Simulation summary

crystal  space group  system  measured  theory  atomic volume [Å^3/atom]
CdHg2Se3  P3m1  -  -  r2SCAN  29.3
scheelite-type VScO4  I41/a, no. 88  +0.75% equibiaxial strain in (001)  unstrained VScO4 (I41/amd): volume = 11.79 Å³/atom (296 K, diffraction)  SG4  10.4
GaAlSrSe4  Ama2, no. 40  -  -  r2SCAN  27.1
MoAl5  R-3c  -  volume = 15.47 Å³/atom (diffraction)  PET-OMAD-S (machine-learned potential)  15.2
NiCs2F6  Fm-3m, no. 225  -  -  PBEsol  19.2
InTa8  I4/mmm, no. 139  -  -  PET-OMat-S (machine-learned potential)  18.7
Sn5Mg  P-6m2, no. 187  -  -  mBEEF  25.4
Co2BaC2  I4/mmm, no. 139  -  -  PBEsol  13.0